First-principles data

With HSE06, we obtain for nickel phosphorus trisulfide [C2/m, No. 12] a calculated minimum direct band gap of 2.987 eV and a max. atomic spin moment m$_s$ of 1.497 Bohr magnetons. In the lab, NiPS3 (C2/m) shows a band gap of 1.8 eV (monoclinic layered, single crystal, spectroscopic ellipsometry) and an ordered moment of 1.05 μB (monoclinic layered honeycomb, for Ni, quoted from earlier experiment).
Calculations on LiNCO [R3m, No. 160] with PBEsol yield a min. optical phonon freq. at Γ (imag. as negative) of 88.81 cm⁻¹, a one-third of the trace of the high-frequency dielectric tensor of 2.582, a long-wavelength index of refraction (isotropic average) of 1.607 and a linear birefringence (e-ray index minus o-ray index) of 0.332.
Calculations on PtLi$_7$ intermetallic [Fm$\bar{3}$m, No. 225] ((001) in-plane biaxial strain of +2%) with PBEsol yield a ΔE vs. the undeformed cell of 0.393 meV/atom and an average in-plane stress (σ$_{xx}$ + σ$_{yy}$)/2 (tensile > 0) of 0.247 GPa.
With r2SCAN-L, we obtain for BiGa2AlN4 [Fmm2] (remark: doubtful: it includes the strain energy of another functional's geometry) a relative energy vs. I$\bar{4}$ ordering of -7.055 meV/atom.
Calculations on KYIn$_2$Cl$_6$ (potassium yttrium indium chloride) [R3, No. 146] (R3 chemical order, 100% hetero-pairs) with HSE06 yield an average volume per atom of 34.2 Å3/atom.
Calculations on C7H8Cl2O4 [C2] (at 8 GPa) with rVV10 yield a calculated band-gap energy of 3.29 eV.
With MACE-MPA-0 (machine-learned potential), we obtain for Sc$_4$Pd$_4$SnPb intermetallic [P4/mbm, No. 127] a Voigt–Reuss–Hill shear modulus of 35.19 GPa, a Young's modulus (Voigt–Reuss–Hill average) of 92.86 GPa, an ω$_{max}$(Γ) of the simulation cell of 212.2 cm⁻¹, a relative energy vs. P4/m ordering of -0.666 meV/atom, a ν (Hill average) of 0.319 and a polycrystalline P-wave velocity of 4.106 km/s.
With AM05, we obtain for barium hexafluoronickelate(IV) [R$\bar{3}$m, No. 166] ((0001) in-plane biaxial strain of +3%) (remark: doubtful) an average electron effective mass of 2.42 m_e.
Calculations on V$_4$FeSe$_4$ (vanadium iron selenide) [I4/m, No. 87] (using the V$_4$FeS$_4$ cell parameters) with r2SCAN yield an average distance from each atom to its closest neighbor of 2.374 Å and a mean distance d$_{avg}$ of the 6 nearest atoms from the Se site of 2.444 Å.
Calculations on Mg$_4$Pd$_3$In intermetallic [P4/mmm, No. 123] with PET-MAD-S 1.6 (machine-learned potential) yield a min. optical phonon freq. at Γ (imag. as negative) of 69.23 cm⁻¹.
Calculations on Sc$_5$Rh$_4$Cu intermetallic [P4/mmm, No. 123] (applied [100]–[001] shear of +4.5%) with vdW-DF-C09 yield a mean density of states in a window of roughly ±0.2 eV centred on E$_F$ of 0.439 states/eV per atom.
With PBEsol, we obtain for Sc$_4$AuAg$_2$In intermetallic [R$\bar{3}$m, No. 166] an average volume per atom of 19.8 Å3/atom.
With r2SCAN, we obtain for Ag2ZnSiO4 [Pc] (+1.5% biaxial strain in the (010) plane) an average volume per atom of 13.1 Å3/atom. In experiments on unstrained Ag2ZnSiO4 (Pc), the volume is 12.98 Å³/atom (diffraction).
Calculations on MgCdZn$_4$O$_6$ (magnesium cadmium zinc oxide) [P3, No. 143] (+3% biaxial strain parallel to (0001), zero out-of-plane strain) with PBEsol (remark: doubtful: two programs disagree under PBEsol) yield a ΔE vs. the undeformed cell of 19.03 meV/atom.
Calculations on Ti5VAlC3 [R3m] (+1% uniaxial strain along [0001]) with PBEsol yield a mean density of states in a window of roughly ±0.2 eV centred on E$_F$ of 0.604 states/eV per atom, a spin polarization ratio near the Fermi energy of 15.71 % and a max. atomic spin moment m$_s$ of 0.408 Bohr magnetons.
With HSE06, we obtain for 6H-silicon carbide an average volume per atom of 10.3 Å3/atom. As measured, it has a volume of 10.36 Å³/atom (6-layer polytype, diffraction).
With PET-OMat-S (machine-learned potential), we obtain for Mg2HgS2Te [I-4m2] a formation energy from the elements of -0.78 eV/atom.
With GW (G₀W₀@r2SCAN), we obtain for BiAs$_3$Se$_6$ [P2$_1$/m, No. 11] ((001) in-plane biaxial strain of +1.5%) a calculated band-gap energy of 0.92 eV.
Calculations on Cu2SrSe2 [P-3m1] with MACE-MPA-0+D3(BJ) (machine-learned potential) (remark: without LO-TO splitting) yield a highest Γ-point phonon frequency of 183 cm⁻¹.
Calculations on MnBiO$_4$ (manganese bismuth oxide) [I4$_1$/amd, No. 141] (up-up-down-down antiferromagnetic order) with PBEsol yield an average distance from each atom to its closest neighbor of 1.815 Å.
Calculations on potassium cyanide [R3m, No. 160] with r2SCAN yield an average electron effective mass of 0.93 m_e.
Calculations on Sc$_8$Se$_3$ (scandium selenide) [R$\bar{3}$m, No. 166] with rev-vdW-DF2 yield a mean density of states in a window of roughly ±0.4 eV centred on E$_F$ of 1.158 states/eV per atom.
With SevenNet-0 (machine-learned potential), we obtain for Dy4SnSiS2 [I-4m2] an average volume per atom of 24.3 Å3/atom.
Calculations on GeSi$_4$C [P3m1, No. 156] with LDA yield a formation energy from the elements of 0.36 eV/atom.